First-principles data

cubic GaTaO4 (space group F-43m, no. 216) | DFT-HSE06 | calculated electronic band gap: 6.38 eV; vs lab value: GaTaO4 (P2/c): band gap = 4.61 eV (powder, diffuse reflectance)
Ti4MoWAl6 (space group C2/m), +1.6% uniaxial strain along [010] | DFT-PBEsol (remark: without LO-TO splitting) | highest optical phonon frequency at Γ: 366 cm^-1
Fe8CoNi3 (space group C2/m) | HSE12s | calculated electronic band gap: 0.00 eV
orthorhombic PtAg2Cu (space group Cmmm, no. 65) | DFT-HSE06 | formation energy per atom: -0.01 eV/atom